[r²SCAN+rVV10] ScS [P63/mmc]: ρ_calc = 3.58 g/cm³, energy of cohesion = 5.75 eV atom⁻¹, electronic density of states at the Fermi level N(E_F) = 0.538 per eV per atom; vs expt.: ScS (Fm-3m): density 3.59 g/cm³ (pycnometry)
[HSE06] Cu1 Ga1 Te4 Zn2 [I-42m]: theoretical energy band gap = 1.77 eV
[r²SCAN+U+rVV10] Ni3 O5 Sn1 [P21/c]: ρ_calc = 6.77 g/cm³, energy above the convex hull of competing phases = 40 meV atom⁻¹
[r²SCAN] Pm1 S2 [P21/c]: ΔE_f = -2.04 eV atom⁻¹
[r²SCAN] Al1 Mn1 Ta1 [Imma], (211) facet: vacuum work function = 4.21 eV
[r²SCAN] O4 Ru3 [P2/m]: ρ_calc = 7.95 g/cm³, energy above the convex hull of competing phases = 71 meV atom⁻¹, energy of cohesion = 5.27 eV atom⁻¹, electronic density of states at the Fermi level N(E_F) = 0.47 per eV per atom
[r²SCAN] B8 Be1 Nb4 Si1 V12 [P4/mcc]: incompressibility = 234 GPa
[HSE06] Al1 K1 Si1 [P4/nmm]: theoretical energy band gap = 0.00 eV
[r²SCAN+rVV10] O5 Pb2 Zr1 [P21/c]: ΔE_f = -2.11 eV atom⁻¹
[r²SCAN] Ge2 Sn3 [P-1]: net spin moment = 0.00 μB per atom
[r²SCAN] Hf2 In1 Nb1 [P4/mmm]: net spin moment = 0.00 μB per atom
[rev-vdW-DF2] Al1 Cu5 La12 S19 Se9 Si3 [P1]: theoretical energy band gap = 1.59 eV
[r²SCAN+rVV10] Si3BP5 [Cm]: net spin moment = 0.00 μB per atom
[r²SCAN] CrB-type MnB: atomic volume = 8.3 A^3/atom; vs expt.: MnB (Pnma): volume 8.58 Å³/atom (diffraction)
[r²SCAN+rVV10] Cu2 Mg1 Si1 Te4 [I-4]: ΔE_f = -0.30 eV atom⁻¹
[r²SCAN] Ta2NbO8 [P1]: net spin moment = 0.00 μB per atom
[r²SCAN] Ca3 Cu2 Ru1 [Pmmm]: atomic volume = 24.3 A^3/atom
[r²SCAN+rVV10] Nb1 S6 V1 [Pm]: ΔE_f = -0.87 eV atom⁻¹
[r²SCAN] Al2S3 [Cc]: atomic volume = 21.9 A^3/atom
[r²SCAN+rVV10] Nb2VS4 [Pmma]: ρ_calc = 5.08 g/cm³, energy above the convex hull of competing phases = -12 meV atom⁻¹, energy of cohesion = 5.79 eV atom⁻¹
[r²SCAN+rVV10] Te5 Ti4 [C2/m], spin polarization neglected: theoretical energy band gap = 0.00 eV
[r²SCAN+DMFT at 600 K with a fixed double counting, paramagnetic] Ga1 Mn2 N1 Ta3 [Fd-3m], double counting: fixed, bands: r2scan, kelvin: 600: energy gap from paramagnetic DMFT = 0.0 eV, DMFT mass enhancement = 1.48, Sommerfeld parameter γ per f.u. in dynamical mean-field theory (DMFT) = 21.2 mJ/(mol K²), DMFT local moment m_loc on long timescales = 0.61 μB, DMFT instantaneous local magnetic moment = 2.11 μB
[HSE06] SrMnO2 [Cmc21]: theoretical energy band gap = 2.82 eV
[r²SCAN] Ir1 O4 Si1 [P1]: atomic volume = 11.7 A^3/atom
[r²SCAN] Ga3 N5 Sc2 [Pmn21]: ΔE_f = -1.23 eV atom⁻¹
[r²SCAN] Co1 Fe1 N4 Sr4 [Amm2]: atomic volume = 17.9 A^3/atom
[r²SCAN] Ir1 V3 [Fm-3m]: net spin moment = 0.02 μB per atom
[a photovoltaic cell's simulation (drift-diffusion, with HSE06's gap and AMSET on r²SCAN's bands)] Ba4As2Te [Cc], light: 638, lifetime: 1, gap: HSE06, bands: semilocal: power conversion efficiency under 638 nm laser illumination = 48.2 %, open-circuit voltage under 638 nm laser illumination = 1.21 V, I_sc per watt of incident laser power at 638 nm = 495 mA/W, fill factor under 638 nm laser illumination = 80 %
[r²SCAN+rVV10] Cu3VS3 [P2]: atomic volume = 17.0 A^3/atom
[r²SCAN+U] Mn1 O4 Ti1 V1 [Imma]: theoretical energy band gap = 0.00 eV
[r²SCAN+rVV10] Al5 Bi1 P4 [Cmc21]: ΔE_f = -0.53 eV atom⁻¹
[r²SCAN] Mo1 Si1 [Pm-3m], (211) facet: vacuum work function = 4.23 eV